Calculated properties

HSEsol run on CdHgTe2 [P3m1], (11-20) surface, 4.6 Å film finished: calculated smallest direct gap = 2.583 eV
PBEsol run on trigonal ordered Sc0.5Ga0.5N (11-20) [P3m1], 8.4 Å thick layer finished: calculated smallest direct gap = 1.893 eV
vdW-DF-cx run on CsRbClI [R3m] finished: calculated smallest direct gap = 3.964 eV
PBE+D3 run on monoclinic ordered In0.5Ga0.5Se [Pm], two-dimensional (2D) nanosheet, 1 monolayer finished: calculated smallest direct gap = 1.834 eV
LDA run on alpha-GeSe [Pnma], two-dimensional (2D) nanosheet, 1 monolayer finished: calculated smallest direct gap = 1.077 eV; vs expt.: GeSe (Pnma): smallest direct gap = 1.52 eV (nanostructure, 4 layers, diffuse reflectance)
PBE0@PBE run on orthorhombic ordered Si0.5Ge0.5 (010) [Ama2], 16.6-Å-thick slab passivated with hydrogen finished: calculated smallest direct gap = 2.048 eV
HSE06@PBE run on orthorhombic ordered AlP0.6As0.4 (100) [Imm2], 3.9 Å thick layer finished: calculated smallest direct gap = 2.911 eV
LDA run on B2 KCl (110) [Pm-3m], 13.2 Å thick layer finished: calculated smallest direct gap = 4.150 eV; vs expt.: bulk KCl (rocksalt, Fm-3m): band gap = 8.4 eV
LDA run on monoclinic ordered Sn0.5Ge0.5Te (010) [Cm], 8.6 Å thick layer finished: calculated smallest direct gap = 0.543 eV
HSE06@PBE run on tetragonal Ba1 F1 P1 Zn1 [P4/nmm] finished: calculated smallest direct gap = 1.175 eV
PBEsol run on Ca1 Te1, (110)-cut slab, t ≈ 9 Å, outermost Ca atoms replaced with Zn (remark: doubtful: the gap is so narrow that the bands may be crossed or inverted) finished: calculated smallest direct gap = 0.303 eV
PBE0@PBE run on GeSiO4 [Pc], (010) surface, 10.2 Å film finished: calculated smallest direct gap = 6.303 eV